DFT results

HSE06 predicts that AgCrP2S6 (silver chromium thiophosphate) (space group P2/c, monoclinic) (+2.4% uniaxial strain along [001]) (remark: not the ground state; doubtful: the step to a band edge, which was taken from another method's bands, may not hold here) has a calculated bandgap of 1.98 eV. As measured, unstrained AgCrP2S6 (P2/c) has an optical gap of 1.32 eV (300 K, absorption onset from transmission and reflection).

PBEsol+DMFT gives the zirconium titanium oxide ZrTi3O8 (space group Cm, monoclinic) a largest paramagnetic-state d-shell local moment at long times of 0.035 μ_B and a maximum short-time (τ = 0) d-shell moment of 1.174 μ_B.